Calculated properties

## ordered MgNbI<sub>0.5</sub>Br<sub>3.5</sub> in Cm, #8
r2SCAN+D3(BJ) results
calculated band gap E<sub>g</sub>: 0.00 eV

## antiperovskite Co<sub>3</sub>CuN
DFT-r2SCAN results
minimum optical phonon frequency ω<sub>min</sub> at the Γ point (imaginary modes negative): 163.8 cm^-1

## CdPbAs<sub>2</sub> in P-4m2, #115
LAK results
volume: 32.0 Å3/atom

## Pb<sub>5</sub>SnTe<sub>6</sub> in C2/m, #12
DFT-PBEsol results
remark: doubtful
electron effective mass m*: 0.12 m₀

## KMnF<sub>2</sub>Cl<sub>2</sub> in P4/mmm, #123
DFT-PBEsol results
ΔE<sub>f</sub>: -1.98 eV atom⁻¹

## SrY2P in R-3m
TPSS results
ΔE<sub>f</sub>: -0.76 eV atom⁻¹

## BaCN2 in R-3m, -1% biaxial strain in the (0001) plane
PET-OMat-S (machine-learned potential) results
strain energy: 0.845 meV/atom
average in-plane stress (tensile positive): -0.704 GPa

## Fr6H2BrCl3 in Cm
PET-MAD-S 1.6+D3(BJ) (machine-learned potential) results
ΔE<sub>f</sub>: -1.46 eV atom⁻¹

## CaLuS2 in P63/mmc
mBEEF results
volume: 21.3 Å3/atom

## Ir<sub>2</sub>PtNi in Pmmm, #47
DFT-PBEsol results
K<sub>0</sub>: 323 GPa

## BaSrBeAs<sub>2</sub> in Cm, #8
DFT-r2SCAN results
volume: 28.8 Å3/atom

## Ir<sub>7</sub>Ru in P-6m2, #187
DFT-r2SCAN results
density: 21.08 g/cc
average nearest-neighbor distance ⟨d<sub>NN</sub>⟩: 2.708 Å
lattice parameter along the a axis: 5.466 Å
unit-cell edge length c: 4.404 Å
average distance from Ru to its 12 nearest neighbors: 2.719 Å
average distance from Ir to its 12 nearest neighbors: 2.721 Å

## aluminium niobate in Cmmm, #65
MN12-SX results
calculated band gap E<sub>g</sub>: 3.24 eV

## zinc fluorozirconate in R-3, #148
DFT-PBEsol results
remark: without LO-TO splitting
highest phonon wavenumber at q = 0 (without LO–TO splitting): 650 cm^-1

## ordered Hf<sub>1.5</sub>Zr<sub>0.5</sub>SnC in P3m1, #156
DFT-HSE06 results
remark: doubtful: it includes the strain energy of another functional's geometry
ΔE<sub>f</sub>: -0.88 eV atom⁻¹

## ordered Si<sub>0.5</sub>Ge<sub>0.125</sub>Sn<sub>0.375</sub> in Cm, #8, -1% uniaxial strain along [100]
SevenNet-l3i5 (machine-learned potential) results
remark: without LO-TO splitting
highest phonon wavenumber at q = 0 (without LO–TO splitting): 418 cm^-1

## In<sub>3</sub>AsO<sub>4</sub> in P6<sub>3</sub>, #173
DFT-PBEsol results
Θ<sub>D</sub> (elastic): 186.5 K

## Pd<sub>2</sub>B in Pnnm, #58, +2% uniaxial strain along [001]
DFT-PBEsol results
volume: 12.5 Å3/atom
measured: unstrained Pd2B (Pnnm): volume 12.47 Å³/atom (diffraction)

## VHfWC<sub>3</sub> in P-3m1, #164
HISS+SOC results
calculated band gap E<sub>g</sub>: 0.00 eV

## Cd2Zn2S3Se in Amm2
mBEEF results
ΔE<sub>f</sub>: -0.77 eV atom⁻¹

## Zr<sub>3</sub>C<sub>2</sub>N in I4/mmm, #139
DFT-PBEsol results
density of states N(E) averaged over approximately E<sub>F</sub> ± 0.2 eV: 0.228 states/eV per atom
Hill-averaged shear modulus G<sub>H</sub>: 183.1 GPa
E<sub>Hill</sub>: 441.0 GPa
elastic stiffness c11: 482.5 GPa
elastic stiffness c12: 153.5 GPa
elastic stiffness c13: 108.8 GPa

## PbSnTe<sub>2</sub> in R3m, #160, +1.2% uniaxial strain along [1-100]
DFT (LDA) results
minimum optical phonon frequency ω<sub>min</sub> at the Γ point (imaginary modes negative): 49.36 cm^-1

## Sr<sub>2</sub>SnGe<sub>2</sub> in P2/m, #10
DFT-r2SCAN results
lattice parameter along the a axis: 4.027 Å
unit cell dimension b: 4.680 Å
unit-cell edge length c: 7.750 Å
density: 5.169 g/cc
average nearest-neighbor distance ⟨d<sub>NN</sub>⟩: 2.908 Å
average distance from Ge to its 2 nearest neighbors: 2.507 Å

## GeSeH<sub>2</sub> in Cm, #8, on the lattice of GeSH2
rev-vdW-DF2 results
remark: doubtful: two programs disagree under rev-vdW-DF2
calculated band gap E<sub>g</sub>: 1.74 eV